[GGA-PBEsol] AuAgAl(112̄0) slab [No. 160], d_slab = 7.4 Å: work function = 4.5 eV
[GGA-PBE] NiCuAl₂(110) slab [No. 123], d_slab = 6.2 Å: surface energy = 1.3 J/m²
[PET-OMAD-S (machine-learned potential)] Sn₂Pb₂SeS₃ [No. 139] (remark: doubtful: the cell and its end members may not have kept one structure): energy of mixing from SnPbSe2 and SnPbS2 in the P4/mmm structure = 2.727 meV/atom
[HSE06@PBE] magnesium silicon nitride(112̄0) slab [No. 160], d_slab = 6.2 Å: theoretical smallest direct gap = 2.953 eV [measured: MgSiN2 (Pna21): smallest direct gap 6.35 eV (film, optical transmittance)]